1. tetragonal HfBa2Se4 (I4/mmm, tetragonal): DFT-r2SCAN volume 31.3 Å³/atom
2. trigonal RuNb2 (P-3m1, trigonal), pressure: 8 GPa: DFT-r2SCAN volume 15.8 Å³/atom
3. rhombohedral CsNO3 (R32, rhombohedral): DFT-PBEsol volume 22.7 Å³/atom; vs experimental value: CsNO3 (P31): volume 18.00 Å³/atom (diffraction)
4. rhombohedral Pb3GeS4 (R-3m, rhombohedral): BEEF-vdW volume 26.0 Å³/atom